DFT results

Compound & Symmetry & Case & experiment & Theory & Remark & Formation energy [eV per atom] \\
\hline
S₄Se₄Sn₃V & P3̄m1 & - & - & PBE+D3(BJ) & - & -0.50 \\
fluorite-type PtSn₂ & - & - & - & GGA-PBEsol & - & -0.49 \\
Gd₂AuAs₄ (gadolinium gold arsenide) & P4̄m2 & - & - & SevenNet-0 (machine-learned potential) & - & -0.89 \\
Mg₂Y Laves phase & - & - & formation enthalpy -36.01 kJ/mol (calorimetry) & r²SCAN & - & -0.12 \\
SeTe₂Zn₃ & P3m1 & - & - & r2SCAN+D3(BJ) & - & -0.61 \\
CaPbTi2O6 & P4/mmm & - & - & r²SCAN & doubtful: it includes the strain energy of another functional's geometry & -2.99 \\
AgCu₇O₄ (silver copper oxide) & P2/m & - & - & PBEsol+D3(BJ) & doubtful: it includes the strain energy of another functional's geometry & -0.22 \\
YGaAl₂O₆ (yttrium gallium aluminum oxide) & R32 & R3 ordering, 25% unlike pairs & - & GGA-PBE & - & -2.70 \\
Al₅BN₆ & P3m1 & - & - & PET-OMAD-S (machine-learned potential) & - & -1.30 \\
PdPtGeSi & Pm & - & - & PET-OMat-S (machine-learned potential) & - & -0.53 \\
NbTiN₂ (niobium titanium nitride) & P6̄m2 & - & - & GGA-PBEsol & - & -1.50 \\
Sr₄WFe₃O₁₂ (strontium tungsten iron oxide) & P4/mmm & - & - & GGA-PBEsol & - & -2.28 \\
Ge₃N₈Si₃ & R3 & - & - & GGA-PBEsol & doubtful: it includes the strain energy of another functional's geometry & -0.58 \\
Li₄Cr₃ZnO₈ (lithium chromium zinc oxide) & R3̄m & - & - & PBE+U & - & -2.23 \\
LiInTi₂O₆ (lithium indium titanium oxide) & R3 & - & - & SevenNet-0 (machine-learned potential) & - & -2.59 \\
Ge₂NiPt₃Si₂ & Pm & - & - & DFT-LDA & doubtful: it includes the strain energy of another functional's geometry & -0.58 \\
S₃TaTeTi & P3m1 & - & - & r²SCAN & doubtful: it includes the strain energy of another functional's geometry & -1.08 \\
InGaP2 & P3m1 & - & - & optB88-vdW & doubtful: it includes the strain energy of another functional's geometry & -0.28 \\
LaScO3 & P3m1 & - & - & PW91 & - & -3.44 \\
Ta3CN2 & Amm2 & - & - & r²SCAN & - & -1.05 \\
ZrTa₅C₆ (zirconium tantalum carbide) & C2/m & - & - & GGA-PBEsol & doubtful: it includes the strain energy of another functional's geometry & -0.73 \\
Ir-Co compound IrCo₇ & Fmmm & - & - & r²SCAN & doubtful: it includes the strain energy of another functional's geometry & 0.00 \\
BaSrHfSnO6 & Pmmm & - & - & GGA-PBE & - & -2.80 \\
HfTiO₄ (hafnium titanium oxide) & P4̄m2 & - & HfTiO4 (orthorhombic alpha-PbO2 type, disordered, Pbcn): formation enthalpy -2034 kJ/mol (powder, 298 K, oxide-melt solution calorimetry with tabulated oxide enthalpies) & GGA-PBEsol & - & -3.21 \\